Computed values

crystal & space group & case & functional & remark & result & expt. \\
\hline
Si3GeO8 & C2 & neutral Li interstitial, 24-atom cell, from the pure elements & DFT-PBE & - & ΔE$_{f}$ -0.2 eV & - \\
ZrTiSi$_{2}$O$_{8}$ & No. 1 & - & DFT-PBE & - & E$_{mix}$ (ref. TiSiO$_{4}$ and ZrSiO$_{4}$, both C2) 3.420 meV atom⁻¹ & - \\
rocksalt CdO & - & (001)-oriented surface, thickness t = 20.9 Å & revPBE+D3(BJ) & - & density of states within about 0.2 eV of the Fermi energy 0.037 states/eV per atom & - \\
Ga$_{3}$PAs$_{2}$ & No. 44 & (010)-oriented surface, thickness t = 5.9 Å & DFT-PBEsol & - & VBM depth below vacuum 5.2 eV & - \\
SnGe$_{3}$I$_{8}$ & No. 166 & nanosheet, number of layers: 3 & PBE0@PBE & - & calculated band gap E$_{g}$ 3.2 eV & - \\
Y$_{2}$TaNbO$_{8}$ & No. 5 & neutral O vacancy defect (site 3 of 4), 24-atom cell, μ$_{i}$ = μ$_{i}$(pure element) & DFT-PBE & - & ΔE$_{f}$ 6.2 eV & - \\
B$_{5}$N$_{2}$P$_{2}$As & No. 8 & neutral P on the B site (site 3 of 5), calculated in a cell of 40 atoms & DFT-PBE & - & average nearest-neighbor outward relaxation at the defect site 0.236 Å; maximum host-atom displacement 0.471 Å & - \\
Ag2BrI & R3m & - & HSE06@PBE & - & calculated band gap E$_{g}$ 2.1 eV & - \\
C15 ScAl$_{2}$ & - & substitutional Mg impurity at the Sc site, 1 out of 8 & DFT (LDA) & - & density of states within about 0.4 eV of the Fermi energy 0.519 states/eV per atom & - \\
SnGeH & - & nanosheet & DFT-PBE & - & density of states within about 0.2 eV of the Fermi energy 0.049 states/eV per atom & - \\
Sc$_{2}$GaAlO$_{6}$ & No. 146 & neutral Al on the Ga site, 40-atom cell, μ$_{i}$ = μ$_{i}$(pure element) & LAK & doubtful: it includes the strain energy of another functional's geometry & ΔE$_{f}$ -2.8 eV & - \\
SnPtS$_{2}$Se$_{2}$ & No. 6 & nanosheet, number of layers: 2 & HSE06@PBE & doubtful & electron affinity χ 4.3 eV & - \\
ReMo$_{2}$O$_{9}$ & No. 164 & - & DFT (LDA) & - & atomic volume 13 Å³ per atom & - \\
NiSO & No. 160 & nanosheet, 1-layer slab & DFT (LDA) & doubtful & electron affinity χ 5.1 eV & - \\
Al$_{2}$B$_{2}$As$_{3}$Sb & No. 8 & (010)-oriented surface, thickness t = 5.6 Å & DFT-PBEsol & - & calculated band gap E$_{g}$ 0.0 eV & - \\
spinel ZnSc$_{2}$O$_{4}$ & - & - & r2SCAN+D3(BJ) & - & conduction-band effective mass 0.48 m_e & - \\
NbMo & No. 65 & (010)-oriented surface, thickness t = 13.8 Å & AM05 & doubtful: it includes the strain energy of another functional's geometry & E$_{surf}$ 2.8 J/m^2 & - \\
wurtzite GaP & P63mc & (11-20) surface, 11.5 Å film & DFT-PBEsol & - & mean NN distance 2.326 Å; slab thickness d between the centres of the outermost atoms 9.935 Å; minimum interatomic distance 2.292 Å & - \\
As2Se3 & R-3m & sheet, 2 layers & PBE+D3(BJ) & - & electron affinity χ 4.6 eV & - \\
α-V$_{2}$O$_{5}$ & - & - & DFT-PBEsol & - & calculated band gap E$_{g}$ 1.8 eV & optical gap = 2.31 eV (powder, diffuse reflectance) \\
ScN & - & (001) slab, roughly 14 Å in thickness, outermost Sc sites occupied by Ti & DFT-PBE & - & magnetic moment per atom 0.0 Bohr magnetons per atom & - \\
GeSc$_{2}$SeTe$_{3}$ & No. 44 & - & DFT-PBE & - & lattice parameter a 5.810 Å; b lattice parameter 5.888 Å; unit-cell parameter c 11.50 Å; mass per unit volume 5.270 g/cm3; mean NN distance 2.780 Å; minimum interatomic distance 2.578 Å & - \\
rutile-type SiO$_{2}$ & - & (110)-oriented surface, thickness t = 5.9 Å & HSE06@PBE & - & electron affinity χ 3.2 eV & SiO2 (amorphous): electron affinity = 0.9 eV (298 K) \\
(11$\bar{2}$0) trigonal ordered In$_{0.25}$Ga$_{0.25}$Al$_{0.5}$P surface & P3m1, #156 & 9.8 Å thick film & DFT-PBEsol & - & mean NN distance 2.360 Å; slab thickness d between the centres of the outermost atoms 8.679 Å; minimum interatomic distance 2.284 Å & - \\